Simulation summary

La<sub>2</sub>AgAu<sub>3</sub>In<sub>4</sub> (P-4m2) was studied in r2SCAN, where its Au–In nearest-neighbor distance equals 2.66 Å, its Ag–In nearest-neighbor distance equals 2.74 Å and its La–Au nearest-neighbor distance equals 3.50 Å.
Within r2SCAN+U, CaLaCrSnO6 (Pc) is found to have a N<sub>V</sub> (300 K) of 1.4e+20 per cm³, an energy offset ΔE to the next same-spin valence band of 0.00 eV and an absolute energy difference between the majority- and minority-spin VBMs of 1.26 eV.
Within r2SCAN, Y2Pt3ZnSn4 (P-4m2) is found to have a Fermi-level density of states of 0.38 per eV per atom.
Within r2SCAN+rVV10, Ba2BiAt (R-3m) is found to have a valence-band separation E<sub>v1</sub> − E<sub>v2</sub> of 0.00 eV.
CuAg<sub>2</sub>In<sub>2</sub> (C2/c) was studied in r2SCAN, where its imaginary part of the interband dielectric function at 0.5 eV equals 92, its imaginary part of the interband dielectric function at 0.75 eV equals 74, its imaginary part of the interband dielectric function at 1 eV equals 67, its imaginary part of the interband dielectric function at 1.25 eV equals 56, its imaginary part of the interband dielectric function at 1.5 eV equals 46 and its imaginary part of the interband dielectric function at 2 eV equals 22.
Rb<sub>4</sub>Al<sub>2</sub>S<sub>5</sub> (Pna2<sub>1</sub>) was studied in r2SCAN+rVV10, where its bulk modulus B equals 26 GPa.
Within r2SCAN+U, AgCu<sub>4</sub>F<sub>8</sub> (C2/m) is found to have a ρλ figure of merit along the worst transport axis of 371 ×10⁻¹⁶ Ω m² and a transport spin polarization P<sub>t</sub> of -100 %.
In experiments on C8H16O4 (I4), the volume is 8.06 Å³/atom (150 K, diffraction). C<sub>8</sub>H<sub>16</sub>O<sub>4</sub> (I4) was studied in r2SCAN+rVV10, where its atomic volume equals 8 Å³/atom.
Within r2SCAN+rVV10, RbGa<sub>2</sub>I<sub>8</sub> (C2/m) is found to have a mean atoms-in-molecules (AIM) basin volume for Rb of 31.3 Å³, a mean atoms-in-molecules (AIM) basin volume for Ga of 15.4 Å³ and a mean atoms-in-molecules (AIM) basin volume for I of 52.0 Å³.
Within r2SCAN, Y<sub>2</sub>Ni<sub>2</sub>B<sub>2</sub>CN (P4mm) is found to have an occupation n_2p per C atom of 3.2, a normalized first moment of the occupied C 2p projected density of states about E<sub>F</sub> of -3.05 eV, an occupation n_2p per N atom of 4.1 and a normalized first moment of the occupied N 2p projected density of states about E<sub>F</sub> of -4.80 eV.
Eu<sub>3</sub>Cu<sub>8</sub>Sn<sub>4</sub> (P6<sub>3</sub>mc) was studied in r2SCAN, where its plasma frequency equals 1.26 eV, its Fermi velocity v<sub>F</sub> (rms) equals 1.51 ×10⁵ m/s, its figure of merit ρ<sub>0λ</sub> equals 51.7 ×10⁻¹⁶ Ω m², its min. plasma freq. equals 1.14 eV, its ω<sub>p</sub>,max equals 1.31 eV and its electrical resistivity times electron mean free path (ρ·λ) for transport along the best axis equals 48.8 ×10⁻¹⁶ Ω m².
Sr2Ni(SeO3)2Cl2 (P21/c) was studied in r2SCAN+U, where its Cl quadrupolar coupling magnitude equals 15.2 MHz and its position of the highest-frequency peak in the chlorine NQR spectrum equals 8.04 MHz.
Within r2SCAN, Au<sub>4</sub>Ga<sub>3</sub>Sn (Pmm2) is found to have a 450 nm reflectance of 78 %, a 550 nm reflectance of 78 %, a 633 nm reflectance of 78 % and a 650 nm reflectance of 78 %.
Within HSE06, LiH<sub>2</sub>I (Cmcm) is found to have a calculated min. direct gap of 6.30 eV, a calculated band gap including spin-orbit coupling of 5.87 eV and a calculated min. direct gap (incl. SOC) of 6.04 eV.
Within r2SCAN, Sr<sub>2</sub>Hg(BO<sub>3</sub>)<sub>2</sub> (C2/m) is found to have a calculated min. direct gap of 2.00 eV and a calculated band gap including spin-orbit coupling of 1.89 eV.
CaRhGa<sub>2</sub> (Cmcm) was studied in r2SCAN, where its imaginary part of the interband dielectric function at 3 eV equals 9.2 and its imaginary part of the interband dielectric function at 5 eV equals 5.0.
Within r2SCAN, ZrTiMoRh (P4mm) is found to have a formation energy of -0.5 eV atom⁻¹.
Within r2SCAN, GdZnTl (P6<sub>3</sub>/mmc) is found to have a Fermi-level density of states of 0.44 per eV per atom.
TaNiPd<sub>6</sub> (I4/mmm) was studied in r2SCAN, where its Ta-5d N(E<sub>F</sub>) per eV per Ta atom equals 0.26, its Ni-3d N(E<sub>F</sub>) per eV per Ni atom equals 0.29 and its Pd-4d N(E<sub>F</sub>) per eV per Pd atom equals 0.28.
Within r2SCAN, Sr2ZnIn2 (C2/m) is found to have a stiffness coefficient c<sub>44</sub> of 28.6 GPa, a stiffness coefficient c<sub>55</sub> of 20.4 GPa, a stiffness coefficient c<sub>66</sub> of 18.9 GPa, a stiffness coefficient c<sub>15</sub> of -1.5 GPa, a stiffness coefficient c<sub>25</sub> of 4.7 GPa and a stiffness coefficient c<sub>35</sub> of 0.0 GPa.
Rh<sub>2</sub>FeAl (P4/mmm) was studied in r2SCAN, where its Fermi-level density of states equals 0.27 per eV per atom.
Within r2SCAN+U, LiNiAcF<sub>6</sub> (P312) is found to have an occupation n_3d per Ni atom of 8.1, a normalized first moment of the occupied Ni 3d projected density of states about the VBM of -1.36 eV, an occupation n_6d per Ac atom of 0.8, a normalized first moment of the occupied Ac 6d projected density of states about the VBM of -3.24 eV, an occupation n_5f per Ac atom of 0.4 and a normalized first moment of the occupied Ac 5f projected density of states about the VBM of -2.72 eV.
Within r2SCAN+rVV10, PdC<sub>10</sub>N<sub>2</sub>H<sub>10</sub>Cl<sub>6</sub> (P-1) is found to have an energy above the convex hull of 200 meV atom⁻¹, a cohesive energy (E<sub>coh</sub>) of 4.48 eV atom⁻¹ and a calculated density of 2.05 g/cm3.
Within r2SCAN, LiBaCuF6 (P312) is found to have a largest on-site spin moment (sphere-integrated) of 1.22 Bohr magnetons.